Q: What does LDA (VWN) give for AlB2-type ZrB₂?
A: The density of states within about 0.4 eV of the Fermi level is 0.106 states/eV per atom.

Task: estimate the r2SCAN result for Ba1 Ge1 Sr1 Zn1 (Amm2, No. 38) (keeping the BaSrSnGe lattice).
Answer: density of states within about 0.2 eV of the Fermi level 0.690 states/eV per atom, mean Fermi velocity 2.228 10⁵ m/s, Drude plasma energy (mean over directions) 1.804 eV and resistivity times mean free path, ρλ (mean over directions) 37.09 10⁻¹⁶ Ω m²

Task: estimate the HSE06 result for Mg1 N2 Ti1 (I4₁/amd, No. 141) (keeping the MgTaN₂ lattice).
Answer: lowest optical phonon at the zone centre (negative if imaginary) -231.3 cm⁻¹

Task: estimate the PBEsol result for La4As (Pm-3m) (remark: without LO-TO splitting).
Answer: top optical phonon 214 cm-1

Task: estimate the r2SCAN result for Al2 Ca1 Ge2 O8 (P-3, No. 147).
Answer: highest zone-centre vibration of the computed cell 1080 cm⁻¹

Q: What does r2SCAN give for ordered ZnS₀.₂₅Se₀.₇₅ (I-42m, No. 121) (ε = +2% along [001], all other strain components zero)?
A: The lowest optical phonon at the zone centre (negative if imaginary) is 76.76 cm⁻¹, the mean electronic relative permittivity is 6.180 and the long-wavelength refractive index (mean over directions) is 2.486.

Task: estimate the HSE06 result for NbCr7 (I4/mmm) (remark: doubtful: a missing or small moment may come from starting with too little spin, or none).
Answer: energy of formation 0.98 eV/atom

Task: estimate the PBEsol result for P1 Pd2 (Fm-3m, No. 225) (remark: without LO-TO splitting).
Answer: top optical phonon 279 cm-1

Task: estimate the r2SCAN result for Mg4SeTe3 (I-42m) (+1.6% biaxial strain in the (001) plane, other dimensions held).
Answer: lowest optical phonon at the zone centre (negative if imaginary) 67.01 cm⁻¹, mean electronic relative permittivity 4.816, long-wavelength refractive index (mean over directions) 2.195 and birefringence (extraordinary less ordinary index) -0.003

Task: estimate the PBEsol result for Ag1 Sn1 Zr1 (P6₃mc, No. 186).
Answer: lowest optical phonon at the zone centre (negative if imaginary) 49.95 cm⁻¹, resistivity from phonons at 300 K (in the basal plane) 140.2 μΩ cm, resistivity from phonons at 300 K (along c) 26.96 μΩ cm, electron-phonon coupling constant λ 0.388 and electrons' mean free path at 300 K 5.155 nm

Q: What does mBEEF give for Cs2RbI3 (P-3m1)?
A: The mean electron mass is 0.39 m_e.

Q: What does r2SCAN give for CoNi3Cu2 (P2/m)?
A: The lattice constant a is 4.287 Å, the lattice constant b is 2.488 Å, the lattice constant c is 6.112 Å, the density is 9.227 g/cm³, the mean distance to the nearest neighbour is 2.455 Å and the β of the conventional cell is 91.51 °.

Q: What does HSEsol give for Mo2 Ni9 Ti1 (Fmmm, No. 69)?
A: The calculated band gap is 0.00 eV.

Q: What does PET-MAD-S 1.6 (machine-learned potential) give for Li1 Sb1 Sr1 (P4/nmm, No. 129)?
A: The energy of formation is -1.14 eV/atom.

Task: estimate the r2SCAN result for CsCd4P3 (P4/mmm).
Answer: density 5.312 g/cm³, mean distance to the nearest neighbour 2.800 Å, lattice constant a 4.443 Å, lattice constant c 10.70 Å and mean distance from the Cd site to its 9 nearest neighbours 2.985 Å

Q: What does HSE06 give for Ba1 Cu1 Sr1 (I4mm, No. 107)?
A: The energy of formation is 0.03 eV/atom.

Task: estimate the PBEsol result for MgZn4S5 (R3m).
Answer: volume 19.9 Å³/atom

Task: estimate the r2SCAN+D3(BJ)-ATM result for In1 N1 Sc2 Y1 (P4/mmm, No. 123).
Answer: density of states within about 0.4 eV of the Fermi level 0.468 states/eV per atom

Task: estimate the HSE06 result for In1 Sb3 Se4 Te2 (R3m, No. 160).
Answer: calculated smallest direct gap 0.845 eV

In the lab, unstrained Ca2CuO3 (Immm) shows a volume of 12.56 Å³/atom (diffraction).
Q: What does PET-OMat-S (machine-learned potential) give for Ca2CuO3 (Immm) (-1% uniaxial strain along [100])?
A: The volume is 12.7 Å³/atom.

Q: What does PBEsol give for CaLaAuCu (P3m1)?
A: The lowest optical phonon at the zone centre (negative if imaginary) is 63.66 cm⁻¹, the resistivity from phonons at 300 K (in the basal plane) is 51.63 μΩ cm, the resistivity from phonons at 300 K (along c) is 56.59 μΩ cm, the electron-phonon coupling constant λ is 0.497 and the electrons' mean free path at 300 K is 3.424 nm.

Q: What does r2SCAN+SOC give for Al1 Mg5 Pd1 (P4/mmm, No. 123)?
A: The volume is 20.4 Å³/atom.

Q: What does PBEsol give for Mo3Ru (Immm) (on the lattice of Nb3Ru)?
A: The density of states within about 0.2 eV of the Fermi level is 1.045 states/eV per atom, the mean Fermi velocity is 3.753 10⁵ m/s, the Drude plasma energy (mean over directions) is 5.580 eV and the resistivity times mean free path, ρλ (mean over directions) is 7.632 10⁻¹⁶ Ω m².

Task: estimate the LDA result for ordered Cd₀.₄Zn₀.₆S₀.₂Se₀.₈ (R3m, No. 160) (under biaxial strain of -1.5% in the (11-20) plane).
Answer: calculated band gap 0.55 eV